DFT results

[PET-MAD-S 1.6 (machine-learned potential)] cubic indium germanate, pressure: 1.5 GPa: atomic volume = 10 Å3/atom [measured: In2Ge2O7 (C2/m) at ambient pressure: volume = 12.73 Å³/atom (300 K, diffraction)]
[PBE+D3(BJ)] ZnCd₂S₂Se (space group P3m1, no. 156): E_form = -0.7 eV/atom
[PET-OMAD-S (machine-learned potential)] In₃P₂As (space group Cm, no. 8), Cm atomic arrangement with 44% mixed pairs: E_rel (reference: Cm ordering, 50% unlike pairs) = 1.767 meV per atom
[DFT (PBEsol)] Li₂NaF₃ (space group P2/m, no. 10) (remark: doubtful): hole conductivity effective mass (directional harmonic mean) = 2.507 m₀
[DFT (PBE)] SbAgF4 (space group R-3m): theoretical minimum direct energy gap = 2.623 eV
[RPBE] TiHfPb₂O₆ (space group I4mm, no. 107) (remark: doubtful: it includes the strain energy of another functional's geometry): E_form = -2.3 eV/atom
[PET-OMAD-S+D3(BJ) (machine-learned potential)] Ni₃Cs₂P₂I₂ (space group Fmm2, no. 42), pressure: 2 GPa (remark: doubtful: it relaxed to a cell whose proportions differ from the given one's by over 8%): atomic volume = 23 Å3/atom
[DFT (PBE)] Ir₂AgNi (space group P4mm, no. 99): density ρ = 15.87 g/cm³, average nearest-neighbor distance = 2.643 Å, unit cell dimension a = 2.746 Å, lattice constant c = 7.643 Å, avg. NN distance at the Ir site (12 neighbors) = 2.722 Å
[DFT (PBE)] In₂GeHfO₇ (space group Cm, no. 8), -3% biaxial strain parallel to (001): E_strain = 15.58 meV per atom, mean in-plane stress (negative in compression) = -5.668 GPa
[rev-vdW-DF2] Sc2Ge2Te5 (space group P-3m1), -1.6% biaxial strain in the (0001) plane: theoretical E_gap = 0.5 eV
[r2SCAN meta-GGA] Sn₂CuAg₅ (space group Pmm2, no. 25), uniaxial strain ∥ [100]: -1.5%: unit cell dimension a = 4.648 Å, unit cell dimension b = 5.943 Å, lattice constant c = 5.222 Å, density ρ = 9.675 g/cm³, average nearest-neighbor distance = 2.873 Å, shortest Cu nearest-neighbour distance = 2.844 Å
[DFT (PBEsol)] GaInScN₃ (space group Cm, no. 8), -1.6% biaxial strain parallel to (100): E_strain = 5.848 meV per atom, mean in-plane stress (negative in compression) = -4.082 GPa
[HSE06@PBE] AlGaIn₂N₄ (space group Pm, no. 6): theoretical minimum direct energy gap = 1.836 eV
[DFT (PBEsol)] Sn₂FeMn₅ (space group Amm2, no. 38), at the lattice parameters of Mn₅FeGe₂: theoretical E_gap = 0.0 eV
[SCAN] Ru₂CaPbO₆ (space group I-42m, no. 121): total magnetic moment per atom = 0.1 μ_B/atom
[r2SCAN meta-GGA] SnSi₆C₇ (space group R3m, no. 160) (remark: doubtful: it includes the strain energy of another functional's geometry): E_form = -0.1 eV/atom
[PBE+D3(BJ)] Sn₃HfSe₈ (space group P-3m1, no. 164), -1.2% biaxial strain parallel to (0001): relative change in the (0001) interplanar spacing = 1.184 %
[DFT (PBE)] InMo₂Zr₂Te₈ (space group Imm2, no. 44), +0.5% biaxial strain parallel to (001): total magnetic moment per atom = 0.0 μ_B/atom
[HSE06 hybrid DFT] rutile TiO2 (space group P42/mnm), +1.5% uniaxial strain along [001], other dimensions held: theoretical minimum direct energy gap = 3.364 eV [measured: unstrained TiO2 (rutile, P42/mnm): smallest direct gap = 3.2 eV]
[r2SCAN+D3(BJ)] PtHfSe₄ (space group P2/m, no. 10): atomic volume = 23 Å3/atom
[rev-vdW-DF2] PbSi₃C₃Sn (space group P3m1, no. 156), uniaxial strain ∥ [11-20]: +3% (remark: doubtful: the cells may differ in a second way, such as a distortion that only some of them made, so their differences needn't come from the stated change): lattice constant c = 28.36 Å, density ρ = 5.866 g/cm³, average strain perpendicular to the loading direction = -0.804 %
[MACE-MPA-0 (machine-learned potential)] Sr2ZrTiO6 (space group P4/mmm): isotropic shear modulus μ (Hill approximation) = 94.11 GPa, Young's modulus (Voigt–Reuss–Hill average) = 236.2 GPa, C11 = 286.8 GPa, C12 = 111.9 GPa, C13 = 85.90 GPa, C33 = 304.4 GPa
[rVV10] MgSn₂Cd₃O₆ (space group P4mm, no. 99): atomic volume = 17 Å3/atom
[DFT (PBEsol)] In2GaAlP4 (space group R3m), at 2 GPa: min. optical phonon freq. at Γ (imag. as negative) = 43.65 cm-1